Calculated properties

With DFT (PBEsol), we obtain for In3Ti2Hf [#164] (remark: without LO-TO splitting) a highest phonon wavenumber at q = 0 (without LO–TO splitting) of 214 cm^-1.

With DFT (PBEsol), we obtain for Cs4H4TeS3 [#8] a ΔH_f of -0.64 eV per atom.

With r2SCAN meta-GGA, we obtain for ZnSe [#156] a crystallographic density D_x of 5.270 g/cm3, a mean NN distance of 2.453 Å, a unit cell dimension a of 4.003 Å, a c lattice constant of 26.22 Å and a mean bond length between the Se site and its 4 nearest neighbours of 2.454 Å. In the lab, ZnSe (F-43m) shows a density of 5.26 g/cm³ (300 K).

With GAM, we obtain for SnZnNa2Te4 [#82] a ΔH_f of -0.46 eV per atom.

Calculations on AgLi2PSe4 [#121] with EV93 (remark: doubtful) yield a m_e* of 0.58 m0.

Calculations on Ba2CoIr3As4 [C222] with r2SCAN meta-GGA yield a crystallographic density D_x of 9.499 g/cm3, a mean NN distance of 2.590 Å, a unit cell dimension a of 5.757 Å, a b-axis lattice constant of 12.77 Å, a c lattice constant of 5.753 Å and a mean nearest-neighbour (NN) distance of iridium for a coordination number of 4 of 2.449 Å.

Calculations on ordered In0.25Ga0.75Sb [#38] with r2SCAN meta-GGA yield a lowest zone-center optical phonon frequency (negative if imaginary) of 36.21 cm^-1, an average lattice thermal conductivity at room temperature of 16.18 W m⁻¹ K⁻¹ and an average κ_L at room temperature (isotopically pure) of 16.38 W m⁻¹ K⁻¹.

With HSE06+D3(BJ), we obtain for Bi2CaS4 [#166] a ΔH_f of -1.04 eV per atom.

With HSE06 hybrid DFT, we obtain for wurtzite GaN [P63mc] (+2% biaxial strain in the (10-10) plane) (remark: without LO-TO splitting) a highest phonon wavenumber at q = 0 (without LO–TO splitting) of 675 cm^-1. In experiments on unstrained GaN (P63mc), the highest zone-centre phonon is 692 cm⁻¹ (300 K, inelastic x-ray scattering).

With PET-MAD-S 1.6 (machine-learned potential), we obtain for LiNa2OCl [#123] a Hill shear modulus of 37.13 GPa, a Young's modulus E in the Hill approximation of 86.35 GPa, a C11 of 93.08 GPa, a C12 of 13.55 GPa, a C13 of 12.03 GPa and a C33 of 125.7 GPa.

Calculations on CsKLi4AsP [Pmm2] with PBEsol+D3(BJ) yield a calculated E_g of 0.88 eV.

Calculations on AlCu2Ta [#225] with DFT (PBEsol) yield an average v_F of 3.571 10⁵ m/s, a Hill shear modulus of 47.16 GPa, a Young's modulus E in the Hill approximation of 129.8 GPa, a C11 of 205.7 GPa, a C12 of 159.7 GPa and a C44 of 75.95 GPa.

Calculations on Ag2YMgSi2 [#164] with SCAN yield a volume of 18.4 Å³/atom.

With r2SCAN meta-GGA, we obtain for Al3GaBAs5 [#160] (-0.75% (0001) biaxial strain) a volume of 20.9 Å³/atom.

Calculations on AcLuS3 [Cmcm] with DFT (PBEsol) yield a volume of 23.9 Å³/atom.

With SCAN0, we obtain for Zn2GeSiSbP3 [#1] (keeping the Zn2SnSiSbP3 lattice) a calculated direct gap E_g,dir of 2.250 eV.